Within DFT-r2SCAN, Pd8InTe2 (space group P4mm) is found to have an energy of formation of -0.3 eV/atom.
Within optB86b-vdW, BaOsSi (space group P4/nmm) is found to have a calculated band gap of 0.0 eV.
Within DFT-r2SCAN, Ge$_{3}$Ti$_{3}$V$_{2}$ (space group P6$_{3}$/mcm) is found to have a largest atomic moment of 1.10 μB, a magnetisation of 0.00 T, a size of the spin polarisation at Fermi level of 0.00 % and a lead of parallel spins over the best other order of -51 meV per magnetic atom.
Within DFT-HSE06, GaLaTe$_{2}$ (space group P2$_{1}$/m) is found to have a lattice thermal conductivity along a at 300 K by the Boltzmann equation in HSE06 of 1.26 W/(m K), a lattice thermal conductivity along b at 300 K by the Boltzmann equation in HSE06 of 1.13 W/(m K), a lattice thermal conductivity along c at 300 K by the Boltzmann equation in HSE06 of 1.21 W/(m K), a free path beyond which half of the heat is carried at 300 K by the Boltzmann equation in HSE06 of 29.4 nm, a mean lattice thermal conductivity with one isotope of each element at 300 K by the Boltzmann equation in HSE06 of 1.20 W/(m K) and a share of the heat-carrying phonons' scattering that is by four-phonon collisions at 300 K by the Boltzmann equation in HSE06 of 19.0 %.
Within DFT-r2SCAN, the (111) surface of Ga2Ti7O6 (space group C2/m) is found to have a work function of 3.7 eV.
Within DFT-r2SCAN, CuInTi (space group P6$_{3}$/mmc) is found to have an energy of formation of -0.2 eV/atom.
CaGa$_{2}$O$_{4}$ (calcium gallate) (space group P2$_{1}$) was studied in r2SCAN+rVV10, where its volume equals 13 Å³/atom. In experiments on CaGa2O4 (P21/c), the volume is 13.29 Å³/atom (diffraction).
Within r2SCAN+rVV10, AsBO$_{3}$Sr$_{3}$ (space group P6$_{3}$/mmc) is found to have an energy of formation of -2.6 eV/atom.